With HSE06, we obtain for Ge4SiO4TeSe5 in C2 a computed smallest direct gap of 2.82 eV.
With HSE06, we obtain for Ba3ScBi3 in C2/m a computed smallest direct gap of 1.38 eV.
With HSE06, we obtain for O3-NaCoO2 in R-3m a computed smallest direct gap of 4.23 eV.
Calculations on Hg2ZnTe3 in Cmc21 with r2SCAN yield a computed smallest direct gap of 0.22 eV.
Calculations on MnPtO4 in P2/m with HSE06 yield a computed smallest direct gap of 1.27 eV.
With HSE06, we obtain for Ag3TaS4 in Pnma a computed smallest direct gap of 1.86 eV.
With HSE06, we obtain for ZnBe3Te4 in P-43m a computed smallest direct gap of 2.70 eV.
With r2SCAN+U, we obtain for Fe2O3 in Pna21 a computed smallest direct gap of 2.26 eV. Measurements on Fe2O3 (Pna21) find a band gap of 2.1 eV (film, Tauc plot).